How well do first-principles methods describe NaCN2H (Pbcm)?

Volume. Calculations give 11.25 Å³/atom with r²SCAN+rVV10, 11.56 Å³/atom with r²SCAN and 12 Å³/atom with PBE0. Measurements give 11.86 Å³/atom (diffraction).